formula, symmetry, system, experimental value, functional, remark, result
NiAs-type AuSn, -, -, "a = 4.31, c = 5.5 Å (NiAs type, composition may deviate from nominal), density = 11700 kg/m³ (δ)", PBE, -, lattice constant a 4.414 Å; lattice constant c 5.660 Å; density 10.98 g/cm³; mean distance to the nearest neighbour 2.872 Å; shortest distance between two atoms 2.830 Å
TaCd3, P4/mmm, +0.5% biaxial strain in the (001) plane, -, PBEsol, -, lattice constant a 4.237 Å; lattice constant c 4.195 Å
CeCuZnP2, P3m1, "Hf-on-Ce substitution, 25% Hf substitution", -, PBE, -, lattice constant a 3.975 Å; lattice constant c 6.588 Å; mean distance from the doped site to its 12 nearest neighbours 3.053 Å; change in volume per atom -3.428 %
GeSi3C3Sn, P3m1, "N-on-C substitution (next to 4 Si), 16.7% N substitution", -, r²SCAN, -, lattice constant a 3.410 Å; lattice constant c 11.25 Å; mean distance from the doped site to its 4 nearest neighbours 1.958 Å; change in volume per atom 0.493 %
B3 BeSe, -, "P-on-Se substitution, 1 out of 27", -, PBEsol, -, lattice constant a 5.126 Å; mean distance from the doped site to its 4 nearest neighbours 2.130 Å; change in volume per atom -0.479 %
AlTaO4, Cmmm, "W substituting for Ta, 1 in 4", -, PBEsol, -, lattice constant a 6.379 Å; lattice constant b 6.536 Å; lattice constant c 2.954 Å; mean distance from the doped site to its 6 nearest neighbours 1.965 Å; change in volume per atom -0.863 %
W2Mo2S3Se5, P3m1, "Cr-on-Mo substitution (site 1 of 2), 1 out of 6", -, PBE+D3(BJ), doubtful, lattice constant a 3.221 Å; lattice constant c 24.97 Å; mean distance from the doped site to its 6 nearest neighbours 2.386 Å; change in volume per atom -0.680 %
Li4MgHg2Ge, R3m, "Pb-on-Hg substitution (8-fold site), 1 out of 8", -, PBEsol, -, lattice constant a 4.589 Å; lattice constant c 22.91 Å; mean distance from the doped site to its 8 nearest neighbours 2.905 Å; change in volume per atom 1.567 %
WGe2, I4/mmm, "Mn-on-W substitution, 1 out of 9", -, PBEsol, -, lattice constant a 3.296 Å; lattice constant c 8.178 Å; mean distance from the doped site to its 10 nearest neighbours 2.676 Å; change in volume per atom -0.874 %
Cu2TeSe, P-6m2, -, -, PBE, -, lattice constant a 4.052 Å; lattice constant c 5.363 Å; density 7.265 g/cm³; mean distance to the nearest neighbour 2.640 Å; shortest distance between two atoms 2.583 Å
VTaNbC3, P3m1, -, -, LDA, -, lattice constant a 3.071 Å; lattice constant c 7.438 Å
Sn2SbCl, R-3m, "Br substituting for Cl, 1 in 7", -, PBE, -, lattice constant a 4.472 Å; lattice constant c 21.58 Å; mean distance from the doped site to its 6 nearest neighbours 3.263 Å; change in volume per atom 0.879 %
Zr2SiGe, P2_1/m, "Nb-on-Zr substitution (next to 3 Ge and 4 Si), 6.25% Nb substitution", -, PBE, -, lattice constant a 5.352 Å; lattice constant b 3.844 Å; lattice constant c 7.062 Å; mean distance from the doped site to its 7 nearest neighbours 2.797 Å; change in volume per atom -0.823 %
rock-salt MgO, -, "Au-on-Mg substitution, 6.25% Au substitution", -, PBEsol, -, lattice constant a 4.259 Å; mean distance from the doped site to its 6 nearest neighbours 2.264 Å; change in volume per atom 3.552 %
HfPt3Se4Te4, P3, "P-on-Te substitution (next to 3 Pt), 1 out of 12", -, r²SCAN+D3(BJ), -, lattice constant a 7.640 Å; mean distance from the doped site to its 3 nearest neighbours 2.360 Å
Ti2CN, R-3m, "O substituting for N, 1 in 7", -, PBEsol, -, lattice constant a 3.004 Å; lattice constant c 14.78 Å; mean distance from the doped site to its 6 nearest neighbours 2.184 Å; change in volume per atom 0.259 %
Zr4C3N, Pm-3m, -, -, PBE, -, lattice constant a 4.682 Å
LiAsF6, R-3, "Si-on-As substitution, 1 out of 4", -, r²SCAN, -, lattice constant a 4.882 Å; lattice constant c 12.98 Å; mean distance from the doped site to its 6 nearest neighbours 1.686 Å; change in volume per atom -0.458 %
defect chalcopyrite HgGa2Se4, -, "Bi-on-Se substitution, 5% Bi substitution", -, r²SCAN, -, lattice constant a 5.843 Å; lattice constant c 10.92 Å; mean distance from the doped site to its 3 nearest neighbours 2.739 Å; change in volume per atom 1.828 %
In2Ga4P3As3, P1, "Zn-on-In substitution (next to 1 As and 3 P), 1 out of 6", -, r²SCAN, -, lattice constant a 6.942 Å; lattice constant b 6.934 Å; lattice constant c 6.953 Å; mean distance from the doped site to its 4 nearest neighbours 2.427 Å; change in volume per atom -1.489 %
CoNiGeSi, Pmc21, -, -, PBEsol, -, lattice constant a 3.217 Å; lattice constant b 5.819 Å; lattice constant c 5.233 Å; density 7.401 g/cm³; mean distance to the nearest neighbour 2.283 Å; shortest distance between two atoms 2.270 Å
SnGeSb4Te8, P-1, -, -, PBEsol, -, lattice constant a 4.297 Å; lattice constant b 7.424 Å; lattice constant c 13.23 Å
Ba2ZnTeO6, I4/mmm, "Rb substituting for Ba, 1 in 6", -, PBEsol, -, lattice constant a 5.755 Å; lattice constant c 8.170 Å; mean distance from the doped site to its 12 nearest neighbours 2.924 Å; change in volume per atom 0.271 %
Ru, -, "(10-10) film, film thickness ~7 Å", -, PBE, -, lattice constant a 2.722 Å; lattice constant b 4.289 Å; mean distance to the nearest neighbour 2.620 Å; height between the outermost atoms 5.223 Å
TiRu3O8, Immm, -, -, PBE, -, lattice constant a 5.909 Å; lattice constant b 6.604 Å; lattice constant c 6.604 Å; density 6.174 g/cm³; mean distance to the nearest neighbour 1.944 Å; mean distance from Ru to its 6 nearest neighbours 1.981 Å
BeNi, Pm-3m, -, "a = 2.616 Å (CsCl type), density = 6.25 g/cm³ (B2)", r²SCAN, -, lattice constant a 2.588 Å; density 6.483 g/cm³; mean distance to the nearest neighbour 2.242 Å; shortest distance between two atoms 2.242 Å
Rh2Sn, Pnma, -, "a = 5.52, b = 4.221, c = 8.209 Å (diffraction, on the paper's own axes)", PBEsol, -, lattice constant a 5.516 Å; lattice constant b 4.198 Å; lattice constant c 8.025 Å; density 11.60 g/cm³; mean distance to the nearest neighbour 2.647 Å; shortest distance between two atoms 2.636 Å
HfZrAs3Se, Cmm2, "+3% biaxial strain in the (110) plane, indexed on the ordered cell", -, LDA, -, lattice constant a 5.201 Å; lattice constant b 5.436 Å; lattice constant c 8.144 Å
In2PSb, R3m, -, -, PBE, -, lattice constant a 4.449 Å; lattice constant c 21.91 Å
orthorhombic PtSi, Pnma, "Zn substituting for Pt, 1 in 16", -, PBE, -, lattice constant a 5.651 Å; lattice constant b 3.635 Å; lattice constant c 5.999 Å; mean distance from the doped site to its 10 nearest neighbours 2.685 Å; change in volume per atom 0.143 %
SrCuSb, P63/mmc, -, "a = 4.52, c = 8.81 Å (single crystal, single-crystal X-ray photographs)", r²SCAN, -, lattice constant a 4.513 Å; lattice constant c 8.899 Å
TiB, Pnma, "Hf-on-Ti substitution, 12.5% Hf substitution", -, PBEsol, -, lattice constant a 6.122 Å; lattice constant b 3.057 Å; lattice constant c 4.579 Å; mean distance from the doped site to its 7 nearest neighbours 2.429 Å; change in volume per atom 2.967 %